DFT results

| crystal | space group | measured | theory | V/N [Å^3/atom] |
|---|---|---|---|---|
| GaAl3BP5 | Cm, monoclinic | - | PBEsol | 18.4 |
| LaInO3 | P63/mmc | LaInO3 (Pnma): volume = 13.97 Å³/atom (295 K, diffraction) | HSE06 | 15.6 |